Computed values

Q: What does LDA give for Al2S2Se (No. 44)?
A: The volume is 21.5 Å³/atom.

Task: estimate the HSE12s+SOC result for Ti2WAl3 (P2/m).
Answer: computed band gap 0.00 eV

Task: estimate the HSE06 result for RbAlC2O6 (No. 148) (in the unit cell of KAlC2O6).
Answer: computed band gap 6.68 eV

Task: estimate the r2SCAN result for Li2PbSnCl6 (No. 146).
Answer: computed band gap 3.93 eV

Q: What does r2SCAN give for InAlBSb3 (No. 8)?
A: The shear modulus (Hill average) is 36.21 GPa, the Young's modulus (Hill average) is 90.49 GPa, the Poisson's ratio (Hill average) is 0.250, the Vickers hardness (empirical estimate) is 5.467 GPa, the longitudinal speed of sound in a polycrystal is 4.519 km/s and the transverse speed of sound in a polycrystal is 2.610 km/s.

Q: What does r2SCAN give for SrAl2Te4 (No. 125) ((110) biaxial strain, ε∥ = -3%, ε⊥ = 0)?
A: The mean distance to the nearest neighbour is 2.728 Å, the shortest distance from Sr to its first shell of neighbours is 3.435 Å and the longest distance from Sr to its first shell of neighbours is 3.487 Å.

Q: What does r2SCAN give for CsLuSSe (No. 160) (remark: doubtful)?
A: The hole mass (harmonic mean over directions) is 0.573 m_e.

Q: What does SOGGA give for Sn2F3Cl (No. 63) (remark: doubtful: it includes the strain energy of another functional's geometry)?
A: The formation energy is -1.92 eV/atom.

Q: What does PBEsol give for Zn4SSe3 (Cm) (-0.5% biaxial strain in the (001) plane)?
A: The energy relative to the unstrained cell is 0.347 meV/atom and the mean in-plane stress, positive in tension is -0.517 GPa.

Q: What does r2SCAN give for AlBP2 (No. 160)?
A: The volume is 16.0 Å³/atom.

Task: estimate the r²SCAN+D3(BJ)-ATM result for Ca2MgTeO6 (No. 12).
Answer: electron effective mass 0.55 m_e

Q: What does PBEsol give for Au3TaTe4 (No. 215) (remark: doubtful: two programs disagree under PBEsol)?
A: The electron effective mass is 0.92 m_e.

Task: estimate the PBEsol result for YRhBC (No. 129).
Answer: lowest optical phonon at the zone centre (negative if imaginary) 105.2 cm⁻¹, resistivity from phonons at 300 K (in the basal plane) 12.19 μΩ cm, resistivity from phonons at 300 K (along c) 17.71 μΩ cm, electron-phonon coupling constant λ 0.317 and electrons' mean free path at 300 K 9.687 nm

Q: What does PBEsol give for TiMo2RuN4 (No. 164)?
A: The volume is 9.7 Å³/atom.

Q: What does r2SCAN give for SrAl2S2Se2 (No. 66) (remark: doubtful)?
A: The electron effective mass is 0.66 m_e.

Experiment gives unstrained Ag3AuSe2 (I4132) a band gap of 0.9 eV (powder, diffuse reflectance).
Q: What does HSE06 give for Ag3AuSe2 (No. 155) (uniaxially strained by -1% along [11-20])?
A: The computed smallest direct gap is 1.168 eV, the energy relative to the unstrained cell is 0.186 meV/atom and the uniaxial stress, positive in tension is -0.264 GPa.

Task: estimate the WC result for LuZr3N4 (No. 221).
Answer: volume 12.0 Å³/atom

Task: estimate the PBEsol result for ordered Ba0.5Sr1.5MgAs2 (No. 8) (uniaxially strained by +1.5% along [001]).
Answer: lowest optical phonon at the zone centre (negative if imaginary) 65.99 cm⁻¹

Q: What does PBEsol give for PbCd2ZnSe4 (No. 6) (remark: without LO-TO splitting)?
A: The highest zone-center phonon is 214 cm-1.

Task: estimate the Hartree-Fock result for Rb2CdSnBr6 (No. 146).
Answer: computed band gap 7.97 eV

Q: What does optB88-vdW give for ScCuSe2 (No. 113)?
A: The electron effective mass is 0.51 m_e.

Q: What does vdW-DF-cx give for YZrIr2Al (No. 119) (uniaxially strained by -1.2% along [001])?
A: The volume is 19.6 Å³/atom.

Q: What does WC give for LaTi2SnC (No. 123)?
A: The density of states within about 0.2 eV of the Fermi level is 1.025 states/eV per atom, the spin polarisation near the Fermi level is 6.85 % and the largest spin moment on one atom is 0.331 μB.

Task: estimate the r²SCAN+SOC result for NbAu3 (No. 194).
Answer: density of states within about 0.2 eV of the Fermi level 0.904 states/eV per atom